Computed values

Calculations on NaHCl2 (Pnnm) (+3% uniaxial strain along [010]) with LDA yield an electron effective mass of 0.41 m_0.
Calculations on Sr2CN2H2 (P-3m1) with PET-MAD-S 1.6 (machine-learned potential) yield a C44 of 10.52 GPa, a ν (Hill average) of 0.323, an aggregate compressional wave velocity VP of 4.894 km/s, an isotropic aggregate VS of 2.502 km/s and a Debye temperature derived from elastic moduli of 325.5 K.
Calculations on TaPtSe3Te (No. 8) (+2% biaxial strain in the (100) plane) with rev-vdW-DF2 yield a volume of 23.8 A^3/atom.
Calculations on InAlN2 (indium aluminum nitride) (No. 156) with PBEsol yield a density of 5.459 g cm⁻³, a mean NN distance of 1.972 Å, a lattice parameter a of 3.315 Å, a c-axis lattice parameter of 10.85 Å and an average distance from the N site to its 4 nearest neighbors of 2.036 Å.
With r2SCAN, we obtain for La3Au3AsP2H3 (No. 146) a volume of 18.1 A^3/atom.
Calculations on In2Al3PAs4 (No. 44) with PET-OMat-S (machine-learned potential) yield a volume of 25.2 A^3/atom.
With r²SCAN+D3(BJ)-ATM, we obtain for La2RhPdB2N2 (P-4m2) a near-Fermi-level density of states (DOS, window half-width ≈ 0.4 eV) of 0.296 states/eV per atom.
With LDA, we obtain for rock-salt GaTe (Fm-3m) a computed band gap of 0.00 eV. As measured, GaTe (C2/m) has a band gap of 1.66 eV (298 K).
With PET-OMAD-S (machine-learned potential), we obtain for CaGeTe2 (Fd-3m) a bulk modulus of 42 GPa.
With rev-vdW-DF2, we obtain for HIrS2 (Pmn21) a volume of 16.0 A^3/atom.
Calculations on InAl3BN5 (Cm) with HSE06 yield a volume of 10.2 A^3/atom.
Calculations on the Hf-Ti-Fe compound Hf3TiFe2 (No. 38) with r2SCAN (remark: doubtful) yield a ΔEf of -0.04 eV atom⁻¹.
Calculations on FeBiO4 (iron bismuth oxide) (No. 88) with r2SCAN yield a volume of 12.2 A^3/atom.
With HSE06+BSE, we obtain for antifluorite magnesium germanide (No. 225) (+2% uniaxial strain along [001], other dimensions held) a 50th-percentile optical transition energy of 2.753 eV.
Calculations on the Cu-Sn compound Cu3Sn (No. 194) with PBEsol yield a volume of 13.9 A^3/atom. As measured, Cu3Sn (Cmcm) has a volume of 14.27 Å³/atom (293 K, diffraction).
With MS2, we obtain for the Pt-Ag-Ga compound Pt3AgGa2 (No. 123) (remark: doubtful: it includes the strain energy of another functional's geometry) a ΔEf of -0.46 eV atom⁻¹.
Calculations on InGa6P7 (indium gallium phosphide) (No. 119) with PET-OMat-S (machine-learned potential) yield a bulk modulus of 73 GPa.
With PBEsol, we obtain for SnGe4Se5 (No. 71) (+2% uniaxial strain along [001], other dimensions held) a computed band gap of 0.00 eV.
Calculations on the Y-Lu-Au compound YLuAu6 (No. 25) (+1.5% uniaxial strain along [001]) with r²SCAN+SOC yield a volume of 19.3 A^3/atom.
With PBEsol+DMFT, we obtain for the Fe-Pt compound Fe2Pt7 (No. 162) a maximum dynamically screened moment of a d shell in the paramagnetic state of 2.817 μ_B and a max. instantaneous d moment of 2.973 μ_B.
With PET-OMat-S (machine-learned potential), we obtain for tungsten disilicide (WSi2) (No. 62) a ΔEf of -0.29 eV atom⁻¹. In the lab, WSi2 (MoSi2-type, C11b, I4/mmm) shows a formation enthalpy of -0.318 eV/atom (298 K).
Calculations on the Ti-Ni compound TiNi3 (No. 59) with LAK yield a computed band gap of 0.00 eV.
With LDA, we obtain for NbMo2Se2Te4 (No. 156) (remark: doubtful: it includes the strain energy of another functional's geometry) a ΔEf of -0.48 eV atom⁻¹.
Calculations on SrLa2Te2F4 (I4/mmm) with HSE06 yield a volume of 21.1 A^3/atom.